First-principles data

monoclinic ordered Sn₀.₂₅Si₀.₇₅O₂ [C2/m], -1% uniaxial deformation along [010] / PBEsol / lattice constant a 8.603 Å / b-axis lattice constant 5.624 Å / unit-cell edge length c 4.374 Å / density ρ 5.195 g/cm^3 / mean nearest-neighbour distance 1.799 Å / shortest center-to-vertex distance in the Si coordination polyhedron 1.758 Å
cubic perovskite barium titanium oxide, -2% equibiaxial strain in (111) / PBE / lattice constant a 3.994 Å / density ρ 6.081 g/cm^3 / mean nearest-neighbour distance 2.157 Å / shortest center-to-vertex distance in the Ba coordination polyhedron 2.795 Å / maximum first-shell Ba–neighbour separation r_max 2.853 Å / lattice strain perpendicular to the (111) planes 1.064 %; vs experiment: unstrained BaTiO3 (cubic, Pm-3m): a = 4.031 Å, density = 6.02 g/cm³
Mo2SeS3, sheet / LDA / lattice constant a 3.147 Å / b-axis lattice constant 5.445 Å / mean nearest-neighbour distance 2.393 Å / thickness between the outermost atoms 3.254 Å / shortest center-to-vertex distance in the Mo coordination polyhedron 2.369 Å / maximum first-shell Mo–neighbour separation r_max 2.498 Å
monoclinic PtPdNi₂ [C2/m], -1% uniaxial deformation along [100] / PBEsol / lattice constant a 8.404 Å / b-axis lattice constant 2.670 Å / unit-cell edge length c 4.633 Å / density ρ 13.59 g/cm^3 / mean nearest-neighbour distance 2.571 Å / shortest center-to-vertex distance in the Pd coordination polyhedron 2.575 Å
orthorhombic BaPbZr₂O₆ [Pmm2], -0.8% uniaxial deformation along [001] / PBEsol / lattice constant a 4.175 Å / b-axis lattice constant 8.343 Å / unit-cell edge length c 4.168 Å / density ρ 7.125 g/cm^3 / mean nearest-neighbour distance 2.181 Å / shortest center-to-vertex distance in the Zr coordination polyhedron 2.011 Å
monoclinic ordered Zr₀.₅Ti₀.₅Si [P2₁/m], +1.6% equibiaxial strain in (001) / PBE / lattice constant a 5.265 Å / b-axis lattice constant 3.783 Å / unit-cell edge length c 6.724 Å / density ρ 4.843 g/cm^3 / mean nearest-neighbour distance 2.575 Å / shortest center-to-vertex distance in the Si coordination polyhedron 2.457 Å
orthorhombic ScBa₂Ni₃O₇ [Pmmm], under 8 GPa pressure / PBEsol / lattice constant a 3.701 Å / b-axis lattice constant 3.696 Å / unit-cell edge length c 11.03 Å / density ρ 6.687 g/cm^3 / mean nearest-neighbour distance 2.017 Å / average distance from the Ni site to the atoms in its nearest-neighbour shell 1.896 Å
Ta4Nb4As3P5 [Pm], +0.8% uniaxial strain along [100] / PBE / lattice constant a 6.841 Å / b-axis lattice constant 3.377 Å / unit-cell edge length c 11.51 Å / density ρ 9.209 g/cm^3 / mean nearest-neighbour distance 2.553 Å / shortest center-to-vertex distance in the Ta coordination polyhedron 2.518 Å
trigonal WMoS₃Te [P3m1], -3% equibiaxial strain in (0001) / PBE+D3(BJ) / lattice constant a 3.133 Å / unit-cell edge length c 12.66 Å / density ρ 7.771 g/cm^3 / mean nearest-neighbour distance 2.443 Å / shortest center-to-vertex distance in the Mo coordination polyhedron 2.376 Å / maximum first-shell Mo–neighbour separation r_max 2.697 Å
orthorhombic HfTiN [Cmmm] / PBE / lattice constant a 7.036 Å / b-axis lattice constant 7.544 Å / unit-cell edge length c 3.152 Å / density ρ 9.543 g/cm^3 / mean nearest-neighbour distance 2.140 Å / shortest center-to-vertex distance in the N coordination polyhedron 2.108 Å
trigonal ScCu₂InO₄ [P3̄m1], +2% uniaxial deformation along [11̄00] / PBE / lattice constant a 3.348 Å / unit-cell edge length c 11.54 Å / density ρ 5.270 g/cm^3 / mean nearest-neighbour distance 1.926 Å / shortest center-to-vertex distance in the Sc coordination polyhedron 2.152 Å / maximum first-shell Sc–neighbour separation r_max 2.178 Å
monoclinic Fe₃NiP₄ [Pm] / PBEsol / lattice constant a 4.987 Å / b-axis lattice constant 3.211 Å / unit-cell edge length c 5.573 Å / density ρ 6.514 g/cm^3 / mean nearest-neighbour distance 2.198 Å / conventional-cell β 90.30 deg
tetragonal Ba-122 [I4/mmm] / PBE (remark: doubtful) / lattice constant a 3.963 Å / unit-cell edge length c 12.59 Å / density ρ 6.700 g/cm^3 / mean nearest-neighbour distance 2.538 Å / shortest center-to-vertex distance in the Fe coordination polyhedron 2.320 Å / maximum first-shell Fe–neighbour separation r_max 2.320 Å; vs experiment: a = 3.962, c = 13.017 Å (tetragonal ThCr2Si2-type, powder, 297 K, X-ray diffraction)
Mo2V2S7Te [P3m1] / PBE+D3(BJ) / lattice constant a 3.189 Å / unit-cell edge length c 23.96 Å / density ρ 5.080 g/cm^3 / mean nearest-neighbour distance 2.400 Å / shortest center-to-vertex distance in the Mo coordination polyhedron 2.377 Å / maximum first-shell Mo–neighbour separation r_max 2.408 Å
CoNi3Si8 [R-3m], -2% uniaxial strain along [100] / LDA / lattice constant a 3.722 Å / unit-cell edge length c 37.06 Å / density ρ 5.079 g/cm^3 / mean nearest-neighbour distance 2.278 Å / shortest center-to-vertex distance in the Si coordination polyhedron 2.254 Å / maximum first-shell Si–neighbour separation r_max 2.656 Å
trigonal In₂GaAsBi₂ [P3m1], under 2 GPa pressure / PBEsol / lattice constant a 4.437 Å / unit-cell edge length c 10.95 Å / density ρ 7.048 g/cm^3 / mean nearest-neighbour distance 2.646 Å / average distance from the Ga site to its 4 nearest neighbors 2.643 Å
SnGeSb4Te8 [P1] / PBE / lattice constant a 6.255 Å / b-axis lattice constant 7.502 Å / unit-cell edge length c 11.77 Å / density ρ 5.764 g/cm^3 / mean nearest-neighbour distance 2.867 Å
tetragonal NaLaTi₂O₆ (sodium lanthanum titanate) [P4/mmm], -0.8% uniaxial deformation along [110] / PBEsol / lattice constant a 3.839 Å / unit-cell edge length c 7.810 Å / density ρ 5.101 g/cm^3 / mean nearest-neighbour distance 2.073 Å / shortest center-to-vertex distance in the Na coordination polyhedron 2.701 Å / maximum first-shell Na–neighbour separation r_max 2.839 Å
BiCoS3 [P4mm], +1% uniaxial strain along [001] / PBEsol / lattice constant a 4.043 Å / density ρ 6.231 g/cm^3 / mean nearest-neighbour distance 2.302 Å / shortest center-to-vertex distance in the Bi coordination polyhedron 2.821 Å / maximum first-shell Bi–neighbour separation r_max 3.024 Å / average lateral strain -0.441 %
orthorhombic FeSe [Cmme], -1.5% biaxial strain in the (001) plane / rVV10 / lattice constant a 5.139 Å / b-axis lattice constant 5.211 Å / unit-cell edge length c 5.693 Å / density ρ 5.873 g/cm^3 / mean nearest-neighbour distance 2.371 Å / shortest center-to-vertex distance in the Fe coordination polyhedron 2.371 Å; vs experiment: FeSe (Cmme): a = 5.309, b = 5.331, c = 5.487 Å (50 K, neutron powder diffraction, on the paper's own axes); unstrained FeSe (P4/nmm): density = 6.7 g/cm³ (300 K)
monoclinic LaAgW₂O₈ (silver lanthanum double tungstate) [C2/m], -3% equibiaxial strain in (001) / PBEsol / lattice constant a 9.989 Å / b-axis lattice constant 10.80 Å / unit-cell edge length c 7.347 Å / density ρ 7.759 g/cm^3 / mean nearest-neighbour distance 1.927 Å / shortest center-to-vertex distance in the O coordination polyhedron 1.779 Å
AuGaH4 [Cmmm] / rev-vdW-DF2 / lattice constant a 5.630 Å / b-axis lattice constant 7.225 Å / unit-cell edge length c 3.407 Å / density ρ 6.486 g/cm^3 / mean nearest-neighbour distance 1.609 Å
WC-type niobium mononitride [P6̄m2], +1% uniaxial deformation along [0001] / PBEsol / lattice constant a 2.924 Å / unit-cell edge length c 2.879 Å / density ρ 8.325 g/cm^3 / mean nearest-neighbour distance 2.219 Å / shortest center-to-vertex distance in the N coordination polyhedron 2.219 Å / maximum first-shell N–neighbour separation r_max 2.219 Å; vs experiment: unstrained NbN (WC type, P-6m2): a = 2.95, c = 2.772 Å (N-deficient, NbN0.80-NbN0.90); unstrained NbN (δ, cubic, Fm-3m): density = 8.3 g/cm³
Y2CoNi5 [R3m] / PBE / lattice constant a 4.953 Å / unit-cell edge length c 48.65 Å
orthorhombic SrCuOS [Cmcm] / PBEsol / lattice constant a 4.017 Å / b-axis lattice constant 17.60 Å / unit-cell edge length c 4.158 Å / density ρ 4.501 g/cm^3 / mean nearest-neighbour distance 2.136 Å
PbZrO3 [Amm2], -0.75% uniaxial strain along [010] / PBEsol / lattice constant a 4.126 Å / b-axis lattice constant 5.820 Å / unit-cell edge length c 6.015 Å / density ρ 7.966 g/cm^3 / mean nearest-neighbour distance 2.097 Å / shortest center-to-vertex distance in the Pb coordination polyhedron 2.360 Å; vs experiment: PbZrO3 (Amm2): a = 4.134, b = 5.89, c = 5.897 Å (diffraction, on the paper's own axes); unstrained PbZrO3 (Pbam): density = 8.3 g/cm³
trigonal TiWN [P31m], -2.4% equibiaxial strain in (0001) / PBE / lattice constant a 5.016 Å / unit-cell edge length c 4.913 Å / density ρ 11.44 g/cm^3 / mean nearest-neighbour distance 2.067 Å / shortest center-to-vertex distance in the W coordination polyhedron 2.060 Å / maximum first-shell W–neighbour separation r_max 2.098 Å
monoclinic CoAu₂Cu [C2/m], under 3 GPa pressure / PBEsol / lattice constant a 8.635 Å / b-axis lattice constant 2.743 Å / unit-cell edge length c 4.896 Å / density ρ 15.01 g/cm^3 / mean nearest-neighbour distance 2.654 Å
Mg7ZnO8 [Cmmm], -2.25% uniaxial strain along [100] / LDA / lattice constant a 5.765 Å / b-axis lattice constant 11.83 Å / unit-cell edge length c 4.196 Å / density ρ 4.219 g/cm^3 / mean nearest-neighbour distance 2.060 Å / shortest center-to-vertex distance in the O coordination polyhedron 2.052 Å
tetragonal InHF₂ [P4/mmm], -0.8% equibiaxial strain in (001) / PBEsol / lattice constant a 4.168 Å / unit-cell edge length c 3.683 Å / density ρ 3.992 g/cm^3 / mean nearest-neighbour distance 1.963 Å / shortest center-to-vertex distance in the F coordination polyhedron 2.084 Å / maximum first-shell F–neighbour separation r_max 2.084 Å
Si2GeSn [P-4m2], +1.6% uniaxial strain along [110] / PBE / lattice constant a 4.146 Å / unit-cell edge length c 5.824 Å / density ρ 4.107 g/cm^3 / mean nearest-neighbour distance 2.504 Å / shortest center-to-vertex distance in the Sn coordination polyhedron 2.596 Å / maximum first-shell Sn–neighbour separation r_max 2.596 Å
orthorhombic MnAg₂Sn₂ [Imma] / PBE / lattice constant a 4.549 Å / b-axis lattice constant 4.567 Å / unit-cell edge length c 20.45 Å